Simulation summary

Compound	Space group	Functional	Remark	Compression modulus [GPa]	observed
chalcopyrite AgGaS2	I-42d, No. 122	optB86b-vdW	-	66	bulk modulus 67 GPa (chalcopyrite)
Na2Mg(CO3)2	R-3	revTPSS	-	66	bulk modulus 71.1 GPa (single crystal, synchrotron single-crystal XRD in a diamond-anvil cell to 13.7 GPa)
NaCl	-	PET-MAD, Reuss's bound at 300 K, on a structure that the potential relaxed and DFT didn't	-	24	bulk modulus 24.7 GPa (halite, adiabatic)
orthorhombic PbHfO3	Pbam, No. 55	revTPSS	-	136	bulk modulus 142 GPa (orthorhombic perovskite)
chalcopyrite CdSnAs2	I-42d, No. 122	DFT-PBEsol	-	55	-
chalcopyrite AgGaSe2	I-42d, No. 122	rVV10	-	50	bulk modulus 59.8 GPa (chalcopyrite)
eulytite (Bi4Si3O12)	-	vdW-DF-cx	-	68	-
B1 HfN	-	vdW-DF3-opt2	-	285	bulk modulus 306 GPa (rock salt, from single-crystal elastic constants)
tetragonal ZrSiS	P4/nmm, No. 129	HSE06+D3	-	155	bulk modulus 141 GPa (tetragonal PbFCl-type, high-pressure synchrotron XRD)
Bi12SiO20	I23	DFT (LDA)	-	72	bulk modulus 63 GPa (powder, synchrotron X-ray diffraction under pressure)
rock-salt VN	Fm-3m, No. 225	AM05	-	347	VN (Fm-3m): bulk modulus 267.7 GPa (film, from elastic constants measured by line-focus acoustic microscopy)
cubic Eu3Fe5O12	Ia-3d, No. 230	DFT-PBEsol	-	139	bulk modulus 155 GPa (garnet, single crystal, 298 K, from single-crystal stiffnesses)
CsMnBr3	P63/mmc	RPBE	-	8	-
hexagonal WC	P-6m2, No. 187	OFR2	-	398	bulk modulus 384 GPa (WC-type (Bh), given as compressive modulus)
kalininite (ZnCr2S4)	-	DFT-HSE06	-	96	bulk modulus 96 GPa (300 K, synchrotron powder XRD in a diamond anvil cell with helium)
rock-salt HfC	-	DFT-r2SCAN	-	246	bulk modulus 242 GPa (B1 NaCl, 298 K)
BaFeSi4O10	P4/ncc	PBE+D3, Reuss's bound, as under hydrostatic pressure	D3 may have made this false	80	bulk modulus 62 GPa (gillespite I (tetragonal), single crystal, isothermal, static compression)
CsCl-type LaAg	Pm-3m, No. 221	r2SCAN+D3	-	58	bulk modulus 48.9 GPa (270 K, from measured elastic constants)
rutile-type NiF2	-	HSEsol	-	131	bulk modulus 120.7 GPa (adiabatic)
perovskite KZnF3	Pm-3m	SCAN	-	89	bulk modulus 80 GPa (adiabatic)
MgAl2O4 spinel	Fd-3m, No. 227	r2SCAN0	-	214	bulk modulus 196.9 GPa (spinel, single crystal, 298 K, adiabatic)
scheelite-type BaMoO4	I41/a	AM05, under hydrostatic pressure	-	57	bulk modulus 56 GPa (scheelite, high-pressure synchrotron powder X-ray diffraction)
tetragonal Mo2N	-	HSE06+D3	-	368	Mo2N (phase not stated): bulk modulus 301 GPa
monoclinic ZrO2	P21/c	PBE+D3, Reuss's bound, as under hydrostatic pressure	-	156	bulk modulus 187 GPa (single crystal, average of single-crystal elastic constants from Brillouin scattering)